{"compound": "Cs4SnPb3Cl12", "space_group": "Im-3m", "method": "PBEsol", "density [g/cm³]": 4.032, "mean distance to the nearest neighbour [Å]": 3.016, "lattice constant a [Å]": 11.18, "mean distance from Pb to its 6 nearest neighbours [Å]": 2.806, "mean distance from Sn to its 6 nearest neighbours [Å]": 2.764}
{"compound": "NaBaP", "space_group": "#189", "method": "PBEsol", "density [g/cm³]": 3.854, "mean distance to the nearest neighbour [Å]": 3.088, "lattice constant a [Å]": 7.853, "lattice constant c [Å]": 4.630, "mean distance from Ba to its 11 nearest neighbours [Å]": 3.474, "experiment": "a = 7.94, c = 4.676 Å (diffraction)"}